Simulation summary

Formula & Space group & System & Functional & Remark & Cell volume per atom [Å^3/atom] & measured \\
\hline
Nb₈Fe & No. 69 & - & MEAM (force field) & - & 17.2 & - \\
SeO₃ (selenium trioxide) & No. 63 & - & LDA & doubtful: it relaxed to a cell whose proportions differ from the given one's by over 8% & 15.3 & SeO3 (P-421c): volume 15.32 Å³/atom (diffraction) \\
Ni₁₂In₃Sn & No. 123 & - & HSE06 & doubtful & 12.9 & - \\
PbHg₂BeTe₄ & No. 160 & - & PET-OMAD-S+D3(BJ) (machine-learned potential) & - & 32.1 & - \\
KZnCoH₆ & No. 149 & - & PBEsol & - & 10.5 & - \\
MnB₄ (manganese tetraboride) & No. 71 & spins up-up-down & PBEsol & - & 7.2 & MnB4 (C2/m): volume 7.33 Å³/atom (diffraction) \\
CsTlZn₂Sb₂ & No. 164 & - & r2SCAN & - & 32.9 & - \\
Sr₂PbH₈ & No. 12 & - & PBEsol & - & 14.8 & - \\
Cs₂TlAs & No. 38 & - & WC & - & 42.4 & - \\
Ba₄SiGe₃N₈ & No. 81 & - & PET-OMAD-S (machine-learned potential) & - & 15.3 & - \\
La₈P₃NS₃ & No. 166 & +2% biaxial strain in the (10-10) plane & PBEsol & - & 26.9 & - \\
C₇H₄BrNO & No. 4 & at 4 GPa & r2SCAN+D3(BJ) & - & 9.6 & C7H4BrNO (P21) at ambient pressure: volume 11.71 Å³/atom (100 K, diffraction) \\
Co2Pd2Pt & I4mm & - & LDA & - & 12.8 & - \\
Pb₂RuTaO₆ & No. 123 & -2% biaxial strain in the (110) plane & r2SCAN & - & 12.7 & - \\
WO2 & C2/c & - & r2SCAN+D3(BJ) & - & 11.1 & WO2 (P21/c): volume 11.09 Å³/atom (diffraction) \\
LiGaMn₂O₆ & No. 146 & no spin & PBEsol & - & 8.8 & - \\
Mo6W5Ru & Immm & - & PET-OMat-S (machine-learned potential) & - & 15.8 & - \\
InYAl₂N₄ & No. 156 & +3% biaxial strain in the (0001) plane & PBEsol & - & 13.8 & - \\
LaCu4Sn2 & I4/mcm & - & HSE06 & - & 18.5 & - \\
ZrIr₂Pd & No. 123 & - & PET-OMAD-S (machine-learned potential) & - & 15.3 & - \\
N-niobium pentoxide & No. 12 & +1% biaxial strain in the (001) plane & HSE06 & - & 14.2 & unstrained Nb2O5 (C2/c): volume 11.91 Å³/atom (diffraction) \\
TlC₄O₂F₂ & No. 2 & -1.5% uniaxial strain along [010] & HSE06 & doubtful: it relaxed to a cell whose proportions differ from the given one's by over 8% & 14.9 & unstrained TlC4O2F2 (P-1): volume 13.59 Å³/atom (293 K, diffraction) \\
Ni₉BiSb₂O₃ & No. 164 & - & PET-MAD-S 1.6 (machine-learned potential) & - & 12.3 & - \\
Hf₃Si₂GeN₈ & No. 8 & at 10 GPa & r2SCAN & - & 10.5 & - \\